Computed values

Formula  Space group  Method  Remark  Computed electronic band gap [eV]  measured
IrMnO4  No. 109  HSE06  -  1.25  -
Cd2SiO4 (cadmium orthosilicate)  No. 148  HSE06  -  3.40  -
Nb2RaO6  No. 20  HSE06  -  4.43  -
ZnCN2 (zinc cyanamide)  No. 166  HSE06  -  3.43  ZnCN2 (I-42d): band gap = 4.32 eV (indirect gap)
CsPrS2  R-3m  r2SCAN  4f levels left out  2.49  -
ZnSrF4  No. 88  HSE06  -  7.61  -
In3CdSb3Te  No. 160  r²SCAN+rVV10  -  0.25  -
Zn5Te4S  No. 44  HSE06  -  1.92  -
NiK2P2  No. 63  HSE06  -  1.91  -
chalcopyrite magnesium silicon arsenide  -  HSE06  -  1.81  band gap = 1.83 eV
Nd2MgSnO6  P21/c  HSE06  4f levels left out  5.91  -
In2F3  No. 14  r²SCAN+rVV10  -  1.70  -
CaAlTaO5  C2/c  r²SCAN+rVV10  -  4.48  -
Zn2CdS3  No. 36  DD-RSH-CAM with spin-orbit coupling  -  3.56  -
pyrite-type nickel diarsenide  -  r2SCAN  -  0.00  NiAs2 (β, rammelsbergite, marcasite type, Pnnm): band gap = 0.05 eV (ceramic, approximate thermal gap from 400-500 K data, sintered sample, resistivity versus temperature)
CaPbF6  Fm-3m  HSE06  -  5.96  -
Ga3RhSc  No. 62  r2SCAN  -  0.00  -
ZrGeTe4  Cmc21  vdW-DF-cx  -  0.14  band gap = 0.5 eV (photoresponse onset)
orthorhombic antiperovskite Ca3SiO  No. 62  HSE06  -  0.61  band gap = 0.87 eV (powder, diffuse reflectance)
SmP3O9 (samarium metaphosphate)  No. 20  HSE06  4f levels left out  7.57  -
Pt3SrO6  No. 65  HSE06  -  0.95  -
IrSb6O12  No. 148  HSE06  -  1.30  -
Ga2SiO5  I41/amd  HSE06  -  5.62  -
stannite Cu2ZnSiTe4  I-42m  DD-r²SCANH with spin-orbit coupling  -  0.76  band gap = 1.47 eV (stannite, 300 K, direct)